Calculated properties

CsPdTe2 (C2/m); HSE06; calculated Eg 1.18 eV
BiInSe2Te (P3m1); HSE06+D3; calculated Eg 0.54 eV
CrO6Sc2 (C2/c); HSE06; calculated Eg 2.63 eV
Ga2MgTe4 (I-42m); HSE06; calculated Eg 1.37 eV
wurtz-stannite AgCd2GaSe4; HSE06; calculated Eg 1.53 eV [measured: band gap = 1.7 eV (293 K, optical absorption edge)]
C2Cl2Hf4In3 (P-3m1); r2SCAN+rVV10; calculated Eg 0.00 eV
SSe2Y2 (Cmcm); r2SCAN+rVV10; calculated Eg 0.85 eV
CuHfSe3Tl (Cmcm); HSE06; calculated Eg 1.31 eV
LiNaSe2Zn (P3m1); HSE06; calculated Eg 2.18 eV
LiCa2RhN2 (Pmmm); r2SCAN; calculated Eg 0.00 eV
Br6TeTl2 (P4/mnc); HSE06; calculated Eg 2.63 eV [measured: optical gap = 2.06 eV (optical)]
Hg3Rb2Se4 (Cm); G0W0 with spin-orbit coupling; calculated Eg 1.60 eV
SrZnSbH (P3m1); r2SCAN+rVV10; calculated Eg 1.54 eV
PaC (Fm-3m); r2SCAN; calculated Eg 0.00 eV
BN (R3m); HSE06; calculated Eg 5.53 eV [measured: BN (hexagonal, P63/mmc): band gap = 5.9 eV]
Ga4O8Si3 (P-1); HSE06; calculated Eg 1.53 eV
AsNaSn (P6_3mc); r2SCAN+rVV10; calculated Eg 0.55 eV [measured: band gap = 0.65 eV (powder, diffuse reflectance)]
TmH2 (Fm-3m); r2SCAN (remark: 4f levels left out); calculated Eg 0.00 eV
Ga2GeO6Sr (C2/m); HSE06; calculated Eg 5.24 eV
tetragonal zircon BiO4V (I4_1/amd); HSE06; calculated Eg 3.74 eV
KAlH2F2 (P4/mbm); HSE06; calculated Eg 5.76 eV
Li2N3ScZr (R3m); r2SCAN; calculated Eg 1.69 eV
H3ISr2 (P-3m1); HSE06; calculated Eg 3.00 eV
Cs2I4Mg (I4/mmm); DD-r2SCANH with spin-orbit coupling; calculated Eg 4.80 eV